Computed values

r2SCAN gives Ca5Si2As [I4/mcm] a K_0 of 45 GPa.
r²SCAN+U gives monoclinic Cu2CoSiO5 [C2/m] an elastic modulus c11 of 207 GPa, an elastic modulus c12 of 109 GPa, an elastic modulus c13 of 92.5 GPa, an elastic modulus c22 of 185 GPa, an elastic modulus c23 of 95.5 GPa and an elastic modulus c33 of 228 GPa.
r²SCAN+U+rVV10 shifted to the HSE06 gap gives monoclinic Mn5CrO12 [C2/m] a theoretical excess of the optical onset over the energy gap of 0.20 eV, a direct-transition absorption onset at α = 10 × 10⁴ cm⁻¹ of 2.71 eV, a direct absorption coefficient at 589 nm of 0.00 per μm and an ideal solar cell efficiency for a 0.5 μm thick absorber with direct absorption only of 13.9 %.
r2SCAN predicts that rhombohedral Ba2MgB2S6 [R-3m] has an average Bader charge of Ba of 1.55 e, an average Bader charge of Mg of 1.72 e, an average Bader charge of B of 1.77 e and an average Bader charge of S of -1.39 e.
r2SCAN gives cubic Fe5Al8 [I-43m] a K_0 of 133 GPa.
r2SCAN predicts that hexagonal SrRh6Ge4 [P-6m2] has a Rh–Ge nearest-neighbor distance of 2.49 Å and a Sr–Ge nearest-neighbor distance of 3.15 Å.
r2SCAN gives rhombohedral Sr3LaPt8 [R3m] a CIE 1976 lightness of 81, a CIELAB red-green coordinate a* of -2, a CIELAB b* of 13 and a chroma (C*_ab) of 13.
r2SCAN gives Cu2MgSiS4 [Pmn21] an abs(C_Q) for Mg of 2.51 MHz, a highest nuclear quadrupole resonance frequency of magnesium of 0.725 MHz, a principal component of the electric field gradient at the silicon site of 0.198 ×10²¹ V/m² and an asymmetry parameter η of the Si EFG tensor of 0.88.
r²SCAN+U shifted to the HSE06 gap gives orthorhombic Sr4CrRuO8 [Cmmm] a refractive index along the a axis at 589 nm of 3.45, an index of refraction along b at a wavelength of 589 nm of 2.31 and a real part of the refractive index for E ∥ c at 589 nm of 3.50.
r²SCAN+rVV10 gives tetragonal BaSrMg2Bi4 [I4mm] a bare Drude plasma energy of 3.80 eV, a lowest principal unscreened plasma frequency of 0.26 eV, a lowest plasmon energy ħω_pl of 1.68 eV, a transparency window width above the plasmon energy of 0.00 eV, a solar absorptance of an opaque sample of 53 % and a visible light transmittance of a 10 nm film of 51 %.
r2SCAN gives rhombohedral Sc2Zr2Rh3 [R-3m] a Zr–Rh nearest-neighbor distance of 2.73 Å and a Sc–Rh nearest-neighbor distance of 2.82 Å.
r²SCAN+rVV10 predicts that YHBr3 [P2/c] has an Y 4d electron count per atom (filled states) of 1.6, a H 1s electron count per atom (filled states) of 1.0, a centre of gravity of the occupied H 1s states with respect to the top of the valence band of -3.96 eV, a Br 4p electron count per atom (filled states) of 5.4 and a centre of gravity of the occupied Br 4p states with respect to the top of the valence band of -1.22 eV.
r²SCAN+U gives Co2Ti3W(PO4)6 [R3] a net magnetization of 0.06 μ_B/atom.
r²SCAN+U gives CrSnO(BO3) [Pnma] a K_0 of 97 GPa.
r²SCAN+rVV10 predicts that monoclinic KAcSiS4 [P21/m] has a hole effective mass along the b axis of 0.30 m_e.
r2SCAN gives tetragonal Sr2PdPt4Sn3 [P-4m2] a density of states at the Fermi level of 0.50 per eV per atom.
HSE06 gives cubic Fr2LuInI6 [Fm-3m] a theoretical band gap of 3.02 eV.
r2SCAN gives tetragonal NbPd2Zn3 [P4/mmm] a ρλ figure of merit along the worst transport axis of 20.4 ×10⁻¹⁶ Ω m².
r²SCAN+rVV10 predicts that monoclinic Cd3Ge5Cl16 [Cm] has a V/N of 27.4 Å³/atom.
r²SCAN+rVV10 gives orthorhombic Ag2HgSnTe2S2 [Fmm2] an imaginary part of the dielectric constant due to interband transitions at 0.5 eV of 2.1, an imaginary part of the dielectric constant due to interband transitions at 0.75 eV of 3.1, an imaginary part of the dielectric constant due to interband transitions at 1 eV of 4.1, an imaginary part of the dielectric constant due to interband transitions at 1.25 eV of 3.6, an imaginary part of the dielectric constant due to interband transitions at 1.5 eV of 3.9 and an imaginary part of the dielectric constant due to interband transitions at 2 eV of 6.2.
HSE06 gives MgO [Ibam] a theoretical E_g^dir of 4.82 eV and a theoretical energy gap including spin-orbit interaction of 4.82 eV. Experimentally, MgO (Fm-3m) has a band gap of 7.8 eV.
r2SCAN predicts that cubic Na3Mg(CO3)2Cl [Fd-3] has a C–O nearest-neighbor distance of 1.28 Å, a Mg–O nearest-neighbor distance of 2.07 Å, a Na–O nearest-neighbor distance of 2.38 Å and a Na–Cl nearest-neighbor distance of 2.86 Å.
r2SCAN predicts that tetragonal Y2IrGa [P4/mmm] has an abs. cross section per particle volume (small sphere in water, 400–700 nm) of 15 μm²/μm³ and an abs. cross section per particle volume (small sphere in water, 700–1350 nm) of 7.1 μm²/μm³.
r2SCAN predicts that tetragonal CdPdF4 [I4/mcm] has a Bader volume averaged over Cd sites of 13.6 Å^3, a Bader volume averaged over Pd sites of 16.2 Å^3 and a Bader volume averaged over F sites of 12.2 Å^3.
r2SCAN gives tetragonal MnNi4Zn5 [P4/mmm] a Bader volume averaged over Mn sites of 13.2 Å^3, a Bader volume averaged over Ni sites of 12.1 Å^3 and a Bader volume averaged over Zn sites of 11.9 Å^3.
r2SCAN gives SrMo2O4(PO4)2 [P21/c] a density-of-states mass of conduction electrons of 11 m_e, an effective density of states in the conduction band at room temperature of 8.6e+20 cm^-3, a ΔE to next CB of 0.00 eV, a hole effective mass of 14 m_e, a density-of-states mass m_d* for holes of 8.6 m_e and a 300 K effective density of valence-band states N_V of 6.4e+20 cm^-3.
HSE06 gives monoclinic RbIn5S8 [C2/m] a theoretical band gap of 2.33 eV.
r²SCAN+rVV10 gives C2H12F6N2O6P2U2 [P-1] a N 2p electron count per atom (filled states) of 3.6, a centre of gravity of the occupied N 2p states with respect to the top of the valence band of -9.17 eV, a H 1s electron count per atom (filled states) of 0.6, a centre of gravity of the occupied H 1s states with respect to the top of the valence band of -7.42 eV, a U 6d electron count per atom (filled states) of 1.2 and a centre of gravity of the occupied U 6d states with respect to the top of the valence band of -6.26 eV.
r2SCAN gives monoclinic La8Rh3Ir [Cm] (remark: elastically unstable) an elastic modulus c44 of 18.7 GPa, an elastic modulus c55 of 6.6 GPa, an elastic modulus c66 of -1.2 GPa, an elastic modulus c15 of 0.6 GPa, an elastic modulus c25 of -5.9 GPa and an elastic modulus c35 of -0.3 GPa.
r²SCAN+U gives monoclinic La4Ti9Si4O30 [C2/m] a K_0 of 152 GPa.
r2SCAN gives orthorhombic La5CO4 [Immm] an elastic modulus c44 of 51.1 GPa, an elastic modulus c55 of 83.8 GPa and an elastic modulus c66 of 56.0 GPa.
r²SCAN+U gives rhombohedral SrPu(BO3)2 [R-3] an O 2p electron count per atom (filled states) of 4.9 and a centre of gravity of the occupied O 2p states with respect to the top of the valence band of -3.00 eV.